{"formula": "TiV2NbO8", "sg": "C2/m", "xc": "PBE", "density of electronic states g(E) within roughly 0.4 eV on either side of the Fermi level [states/eV per atom]": 0.480, "spin polarization near EF [%]": 92.14, "largest atomic spin magnetic moment [Bohr magnetons]": 1.347}
{"formula": "CoPt2Fe", "sg": "R-3m", "xc": "EAM (force field)", "average volume per atom [Å³/atom]": 12.8}
{"formula": "delafossite CuInO2", "sg": "R-3m", "case": "-1% biaxial strain in the (0001) plane", "xc": "PET-OMat-S+D3(BJ) (machine-learned potential)", "average volume per atom [Å³/atom]": 13.7, "experiment": "unstrained CuInO2 (R-3m): volume 13.60 Å³/atom (diffraction)"}
{"formula": "Ge2InScTe5", "sg": "P3m1", "xc": "rev-vdW-DF2", "calculated band gap [eV]": 0.00}
{"formula": "MnFeB8", "sg": "C2/m, #12", "xc": "PET-OMat-S (machine-learned potential)", "G_VRH [GPa]": 217.1, "VRH-averaged elastic modulus E [GPa]": 511.7, "Poisson's ratio (Voigt–Reuss–Hill average)": 0.178, "polycrystalline longitudinal sound velocity [km/s]": 11.12, "polycrystalline transverse sound velocity [km/s]": 6.957, "Debye temperature derived from elastic moduli [K]": 1176}
{"formula": "hafnium germanate", "sg": "Cmmm, #65", "case": "(001) biaxial strain, ε = +1.5%", "xc": "LDA", "average volume per atom [Å³/atom]": 10.9, "experiment": "unstrained HfGeO4 (I41/a): volume 10.34 Å³/atom (diffraction)"}
{"formula": "orthorhombic GeS", "sg": "Pnma", "xc": "HSE06", "calculated Eg^dir [eV]": 2.021, "experiment": "smallest direct gap 1.7 eV (single crystal, 20 K, photoreflectance)"}
{"formula": "PbSn", "sg": "R-3m, #166", "xc": "MACE-MPA-0 (machine-learned potential)", "average volume per atom [Å³/atom]": 29.9}
{"formula": "Ga2AlN3", "sg": "P3m1", "case": "+3% uniaxial strain along [11-20]", "xc": "GW (G₀W₀@PBEsol)", "calculated band gap [eV]": 3.60, "experiment": "Ga2AlN3 (alloy, P63mc): band gap 4.09 eV (film, photoluminescence peak)"}
{"formula": "TiMnGe", "sg": "Ima2, #46", "xc": "PBE", "cell length a [angstrom]": 7.275, "cell parameter along the b axis [angstrom]": 11.05, "unit-cell parameter c [angstrom]": 6.405}
{"formula": "copper", "xc": "PBEsol", "remark": "doubtful", "polycrystalline longitudinal sound velocity [km/s]": 5.240, "polycrystalline transverse sound velocity [km/s]": 2.573, "Debye temperature derived from elastic moduli [K]": 384.2, "experiment": "longitudinal speed of sound 4759 m/s (293 K), transverse speed of sound 2270 m/s (298 K, rolled), Debye temperature 343 K (compiled low-temperature limit)"}
{"formula": "Pb2SSe", "case": "two-dimensional crystal", "xc": "PBEsol", "remark": "doubtful", "EA [eV]": 3.07}
{"formula": "Al2YLuO6", "sg": "Pm, #6", "xc": "r2SCAN", "remark": "doubtful", "directional harmonic mean hole mass ⟨1/mh*⟩⁻¹ [m_e]": 2.117}
{"formula": "LiLaBi2", "sg": "P4/nmm, #129", "case": "ε_[110] = -1.5%, uniaxial", "xc": "r2SCAN", "calculated band gap [eV]": 0.00}
{"formula": "BaSr2Sn3O9", "sg": "P-3m1", "xc": "PBEsol", "CBM effective mass [m_e]": 0.17}
{"formula": "W2ReO9", "sg": "Cmmm, #65", "case": "ε_[100] = +1.5%, uniaxial", "xc": "PBE", "average volume per atom [Å³/atom]": 14.0}
{"formula": "PdFe2Pt4Ni5", "sg": "Pmm2, #25", "xc": "MACE-MPA-0 (machine-learned potential)", "remark": "without LO-TO splitting", "ω_max(Γ) [cm-1]": 236}
{"formula": "beta-molybdenum digermanide", "sg": "I4/mmm, #139", "case": "+1% (001) biaxial strain, out-of-plane dimension fixed", "xc": "PBE", "remark": "without LO-TO splitting", "ω_max(Γ) [cm-1]": 244}
{"formula": "LiAgTaNbO6", "sg": "R3", "case": "-1% uniaxial strain along [1-100]", "xc": "PBEsol", "CBM effective mass [m_e]": 1.15}
{"formula": "Sn2SSe", "sg": "Amm2, #38", "case": "(001) biaxial strain, ε = -1.5%", "xc": "PBE", "remark": "doubtful: the gap is so narrow that the bands may be crossed or inverted", "calculated band gap [eV]": 0.03}
{"formula": "Hf2ZrTiO8", "sg": "C222, #21", "case": "(001) biaxial strain, ε = +2.4%", "xc": "HSE06+D3(BJ)-ATM", "calculated band gap [eV]": 4.64}
{"formula": "LiNiSi2", "sg": "Cmcm, #63", "xc": "LDA", "ΔEf [eV atom⁻¹]": -0.33}
{"formula": "RbPb2PBr2", "sg": "P-6m2, #187", "case": "(0001) biaxial strain, ε = +2%", "xc": "r2SCAN", "average volume per atom [Å³/atom]": 33.5}
{"formula": "Ti2WMoTe8", "sg": "P-6m2, #187", "case": "ε_[1-100] = +0.8%, uniaxial", "xc": "rev-vdW-DF2", "calculated band gap [eV]": 0.00}
{"formula": "SnHf3Ge4", "sg": "P-43m, #215", "xc": "PBE+rVV10L", "average volume per atom [Å³/atom]": 29.0}
{"formula": "Li2CrF5", "sg": "C2/c, #15", "xc": "r2SCAN", "largest atomic spin magnetic moment [Bohr magnetons]": 2.870}
{"formula": "WMo3Se8", "sg": "P-6m2, #187", "xc": "PBE", "calculated band gap [eV]": 0.86}
{"formula": "Sb4SeTe5", "sg": "P1", "xc": "r2SCAN+D3(BJ)", "remark": "doubtful: the gap is so narrow that the bands may be inverted", "directional harmonic mean hole mass ⟨1/mh*⟩⁻¹ [m_e]": 0.105}
{"formula": "Ta2TiC3", "sg": "P-3m1", "xc": "SevenNet-l3i5 (machine-learned potential)", "average volume per atom [Å³/atom]": 10.9}
{"formula": "CoZnTe2", "sg": "P-3m1, #164", "case": "+1.5% [11-20] uniaxial strain, lateral dimensions fixed", "xc": "PBEsol", "density of electronic states g(E) within roughly 0.2 eV on either side of the Fermi level [states/eV per atom]": 0.698, "mean Fermi velocity ⟨vF⟩ [10⁵ m/s]": 4.363, "strain energy per atom [meV/atom]": 1.259, "applied uniaxial stress (σ > 0 for tension) [GPa]": 1.955}
{"formula": "Ag4CuNiSn2", "sg": "Pm, #6", "case": "(001) biaxial strain, ε = -2.4%", "xc": "PBEsol", "density of electronic states g(E) within roughly 0.2 eV on either side of the Fermi level [states/eV per atom]": 0.392}
{"formula": "MgVAsO6", "sg": "Cm, #8", "case": "under an applied pressure of 4.5 GPa", "xc": "GLLB-SC", "calculated Eg^dir [eV]": 3.639}